Formula, Symmetry, System, Theory, Remark, Result, measured
Ga4PN3, No. 215, -, PBEsol, -, mass density 5.479 g/cm³; average distance from each atom to its closest neighbor 2.032 Å; a 4.742 Å; average distance from the P site to its 4 nearest neighbors 2.213 Å, -
Sn2PbSeTe2, P3m1, -, PBEsol, -, mass density 7.145 g/cm³; average distance from each atom to its closest neighbor 3.078 Å; a 4.405 Å; unit cell dimension c 10.77 Å; average distance from the Pb site to its 6 nearest neighbors 3.137 Å, -
ZnHg3S3Te, No. 25, -, PBEsol, -, mass density 8.758 g/cm³; average distance from each atom to its closest neighbor 2.655 Å; a 3.803 Å; b lattice parameter 5.602 Å; unit cell dimension c 7.930 Å; average distance from the Zn site to its 6 nearest neighbors 2.682 Å, -
BaCaHf2O6, P4/mmm, -, r²SCAN, -, mass density 7.431 g/cm³; average distance from each atom to its closest neighbor 2.233 Å; a 5.843 Å; unit cell dimension c 4.126 Å; average distance from the Ca site to its 12 nearest neighbors 2.903 Å, -
WMoTiSi3, Amm2, -, r²SCAN, -, mass density 7.997 g/cm³; average distance from each atom to its closest neighbor 2.624 Å; a 4.556 Å; b lattice parameter 4.591 Å; unit cell dimension c 8.179 Å; average distance from the Ti site to its 10 nearest neighbors 2.680 Å, -
InGa3Tl2P6, No. 115, -, PBEsol, -, mass density 5.505 g/cm³; average distance from each atom to its closest neighbor 2.426 Å; a 4.011 Å; unit cell dimension c 17.23 Å; average distance from the Tl site to its 4 nearest neighbors 2.567 Å, -
Bi2Te3-type In2Te3, -, -, PBE+D3(BJ), -, mass density 6.790 g/cm³; average distance from each atom to its closest neighbor 2.952 Å; a 4.287 Å; unit cell dimension c 28.24 Å; average distance from the In site to its 6 nearest neighbors 3.018 Å, "a = 4.27, c = 29.65 Å (tetradymite type, high-pressure phase); In2Te3 (β, F-43m): density 5.73 g/cm³ (300 K)"
Ni2In-type Rb2S, -, -, PBEsol, -, mass density 3.543 g/cm³; average distance from each atom to its closest neighbor 3.324 Å; a 5.471 Å; unit cell dimension c 7.340 Å; smallest separation between any rubidium atom and another atom 3.159 Å, Rb2S (Fm-3m): density 2.91 g/cm³ (293 K)
YSn2, No. 227, -, r²SCAN, -, mass density 6.635 g/cm³; average distance from each atom to its closest neighbor 3.244 Å; a 8.677 Å; average distance from the Sn site to its 6 nearest neighbors 3.068 Å, -
HfSiC2, No. 156, P3m1 order with 38% unlike pairs, PBEsol, -, mass density 7.383 g/cm³; average distance from each atom to its closest neighbor 1.968 Å; a 3.300 Å; unit cell dimension c 22.00 Å, -
MnSe, No. 194, -, PBEsol, not the ground state, mass density 6.354 g/cm³; average distance from each atom to its closest neighbor 2.600 Å; a 3.771 Å; average distance from the Mn site to its 8 nearest neighbors 2.660 Å, "a = 3.87, c = 6.3 Å (NiAs type, powder, 4.2 K, neutron diffraction); MnSe (α, NaCl type, Fm-3m): density 5.456 g/cm³ (X-ray lattice constant)"
IrNi2Cu, No. 139, -, PBE, -, mass density 12.76 g/cm³; average distance from each atom to its closest neighbor 2.558 Å; a 7.336 Å; unit cell dimension c 7.219 Å, -
TiSi3Ge4, No. 215, -, PBEsol, -, mass density 3.913 g/cm³; average distance from each atom to its closest neighbor 2.433 Å; a 5.639 Å; average distance from the Ti site to its 4 nearest neighbors 2.499 Å, -
W4SeTe7, No. 156, -, rVV10, -, mass density 9.116 g/cm³; average distance from each atom to its closest neighbor 2.738 Å; a 3.565 Å; unit cell dimension c 28.26 Å; average distance from the W site to its 6 nearest neighbors 2.745 Å, -
wurtzite GaAs, No. 186, -, PBE, -, mass density 5.061 g/cm³; average distance from each atom to its closest neighbor 2.486 Å; a 4.051 Å; unit cell dimension c 6.677 Å; smallest separation between any gallium atom and another atom 2.486 Å, "a = 3.989, c = 6.564 Å (powder); GaAs (cubic, F-43m): density 5.32 g/cm³ (298 K)"
rhombohedral AgBiSe2, -, -, PBEsol, -, mass density 8.299 g/cm³; average distance from each atom to its closest neighbor 2.842 Å; a 4.133 Å; unit cell dimension c 19.27 Å; average distance from the Bi site to its 6 nearest neighbors 2.949 Å, "a = 4.165, c = 19.793 Å (diffraction); AgBiSe2 (P-3m1): density 7.95 g/cm³ (300 K, X-ray density)"
Ti4C3N, No. 221, +1.5% uniaxial strain along [001], PBEsol, -, mass density 5.106 g/cm³; average distance from each atom to its closest neighbor 2.129 Å; shortest bond length from C to its first coordination sphere 2.129 Å; largest C–ligand distance in the first coordination shell 2.167 Å; average lateral strain -0.266 %, -
Lu2YAlO6, No. 87, -, PBEsol, -, mass density 7.911 g/cm³; average distance from each atom to its closest neighbor 1.983 Å; a 5.517 Å; unit cell dimension c 7.750 Å; average distance from the Y site to its 6 nearest neighbors 2.159 Å, -
BP, P-6m2, -, PBEsol, -, mass density 3.404 g/cm³; average distance from each atom to its closest neighbor 2.171 Å; a 2.985 Å; unit cell dimension c 2.642 Å; smallest separation between any boron atom and another atom 2.171 Å, "BP (sphalerite, F-43m): density 2.9 g/cm³ (low-temperature form)"
C2Si3, No. 12, -, r²SCAN, -, "mass density 2.958 g/cm³; average distance from each atom to its closest neighbor 1.802 Å; a 16.71 Å; b lattice parameter 3.164 Å; unit cell dimension c 4.782 Å; ∠(a, c) of the conventional cell 106.0 degrees", -
cotunnite-type CaH2, No. 62, -, PBEsol, -, mass density 2.043 g/cm³; average distance from each atom to its closest neighbor 2.267 Å; a 5.806 Å; b lattice parameter 3.530 Å; unit cell dimension c 6.678 Å; average distance from the Ca site to its 9 nearest neighbors 2.372 Å, "density 1.902 g/cm³ (298 K), a = 5.97, b = 3.602, c = 6.834 Å (150 K, diffraction, on the paper's own axes)"
InAs2AlN4, No. 156, -, PBE, -, mass density 5.129 g/cm³; average distance from each atom to its closest neighbor 2.019 Å; a 3.621 Å; unit cell dimension c 9.911 Å; average distance from the As site to its 4 nearest neighbors 2.087 Å, -
SbBAs2, No. 164, -, rev-vdW-DF2, -, mass density 5.997 g/cm³; average distance from each atom to its closest neighbor 2.322 Å; a 3.594 Å; unit cell dimension c 13.99 Å; average distance from the As site to its 3 nearest neighbors 2.438 Å, -
ScCu2AlO4, P-3m1, -, PBE, -, mass density 4.669 g/cm³; average distance from each atom to its closest neighbor 1.905 Å; a 3.065 Å; unit cell dimension c 11.50 Å; average distance from the Al site to its 6 nearest neighbors 1.995 Å, -
ZrSi5N8, No. 166, -, PBE, -, mass density 4.328 g/cm³; average distance from each atom to its closest neighbor 1.853 Å; a 5.679 Å; unit cell dimension c 14.16 Å; average distance from the Zr site to its 6 nearest neighbors 2.104 Å, -
LiH2AlCO5, No. 74, -, LDA, -, mass density 2.442 g/cm³; average distance from each atom to its closest neighbor 1.313 Å; a 5.504 Å; b lattice parameter 6.704 Å; unit cell dimension c 9.431 Å; average distance from the Li site to its 6 nearest neighbors 2.276 Å, -
BiNbTe2, No. 164, -, PBE, -, mass density 8.235 g/cm³; average distance from each atom to its closest neighbor 2.995 Å; a 3.579 Å; unit cell dimension c 10.13 Å; average distance from the Bi site to its 6 nearest neighbors 3.579 Å, -
CrFeCo2P2, No. 189, -, PBE, -, mass density 7.247 g/cm³; average distance from each atom to its closest neighbor 2.226 Å; a 5.717 Å; unit cell dimension c 6.986 Å; average distance from the Co site to its 12 nearest neighbors 2.491 Å, -
rhombohedral BaTiO3, -, -, PBE, -, mass density 5.748 g/cm³; average distance from each atom to its closest neighbor 2.055 Å; a 5.739 Å; unit cell dimension c 7.086 Å; smallest separation between any titanium atom and another atom 1.870 Å, "a = 5.657, c = 6.957 Å (diffraction); BaTiO3 (P4mm): density 6.01 g/cm³ (ceramic, sintered, made by direct writing, near full density)"
SnCuSi2O6, No. 15, -, r²SCAN, -, "mass density 4.347 g/cm³; average distance from each atom to its closest neighbor 1.704 Å; a 11.06 Å; b lattice parameter 9.137 Å; unit cell dimension c 5.421 Å; ∠(a, c) of the conventional cell 111.1 degrees", -
LaScSi2O7, No. 5, -, PBE, -, "mass density 4.068 g/cm³; average distance from each atom to its closest neighbor 1.748 Å; a 6.971 Å; b lattice parameter 8.887 Å; unit cell dimension c 4.718 Å; ∠(a, c) of the conventional cell 100.5 degrees", -
AuS, No. 225, -, PBEsol, -, mass density 10.98 g/cm³; average distance from each atom to its closest neighbor 2.587 Å; a 5.175 Å; smallest separation between any gold atom and another atom 2.587 Å, -